First-principles data

a PtNiSi(100) slab in I-4m2 (9.7 Å thin film) was studied in PBE, where its WF equals 5.02 eV.

a PtCu3(100) slab in P2/m (8.4 Å thin film) was studied in r2SCAN, where its WF equals 4.87 eV.

A sheet of FeOCl in Pmmn (1 layer) was studied in rVV10 (remark: not the ground state), where its WF equals 6.56 eV.

a PtNiGeSi(110) slab in P4mm (4.7 Å thin film) was studied in LDA, where its WF equals 4.95 eV.

a Ti2HgSn(110) slab in Pmmm (9.7 Å thin film) was studied in r2SCAN, where its WF equals 4.27 eV.

Within LDA, a Co3NiCu2(100) slab in C2/m (6.2 Å thin film) is found to have a WF of 5.20 eV.

The (11-20) surface of Ca2N in R-3m (9.0 Å film) was studied in r2SCAN, where its WF equals 2.27 eV. Experiment gives Ca2N (R-3m) a work function of 3.5 eV (photoemission).

an YSc4N5(100) slab in C2/m (4.6 Å thin film) was studied in PBE, where its WF equals 3.78 eV.